{"formula": "Sb8Se3", "sg": "R-3m", "xc": "Boltzmann equation in r²SCAN+D4", "mean fractional phonon linewidth ⟨Γ/ω⟩ at T = 300 K from vdW-corrected r²SCAN [%]": 8.2}
{"formula": "hexagonal P3Sc7", "sg": "No. 186", "xc": "Meep, on r²SCAN", "wire-grid PER at 248 nm [dB]": 29.6, "wire-grid transmission for the passed polarisation at 248 nm [%]": 45}
{"formula": "Ba2CoWO6", "sg": "Fm-3m", "xc": "r²SCAN", "magnetization M [μB/atom]": 0.00, "experiment": "saturation moment per atom 0.21 μB (in a saturating field, 1.6 K, pulsed-field magnetization)"}
{"formula": "double perovskite Cl6Cs2MoNa", "xc": "HSE06", "magnetization M [μB/atom]": 0.00}
{"formula": "CsCl-type AlY", "xc": "r²SCAN", "shear modulus [GPa]": 38, "Young's modulus (Y) [GPa]": 96}
{"formula": "orthorhombic AlCo3Sc3", "sg": "No. 63", "xc": "r²SCAN", "shear modulus [GPa]": 39, "Young's modulus (Y) [GPa]": 104}
{"formula": "cubic CsRh4Sb12", "sg": "No. 204", "xc": "r²SCAN", "degree of current spin polarization (negative when minority-spin dominated) [%]": 0.00, "minimum directional plasma frequency [eV]": 1.69, "maximum directional plasma frequency ωp,max [eV]": 1.69, "electron mean free path–resistivity product λρ_0 [10⁻¹⁶ Ω m²]": 46.0, "(ρλ)_min (best transport axis) [10⁻¹⁶ Ω m²]": 46.0, "ρλ figure of merit along the least favorable axis [10⁻¹⁶ Ω m²]": 46.0}
{"formula": "ilmenite-type MgMnO3", "xc": "HSE06", "computed VBM–CBM gap [eV]": 4.22}
{"formula": "cubic BaCl12Mn4", "sg": "No. 204", "xc": "r²SCAN+U+rVV10", "formation enthalpy [eV/atom]": -1.65}
{"formula": "monoclinic In2Se3Zr", "sg": "No. 11", "xc": "r²SCAN", "average volume per atom [Å^3/atom]": 28.5}
{"formula": "orthorhombic Ca3Hg", "sg": "No. 62", "xc": "r²SCAN, from the Fermi surface", "average plasma frequency [eV]": 2.11}
{"formula": "ilmenite CdTiO3", "sg": "R-3", "xc": "r²SCANh", "computed VBM–CBM gap [eV]": 4.42, "experiment": "CdTiO3 (R-3): band gap 4.03 eV (film, 174.85 nm, UV-Vis transmission)"}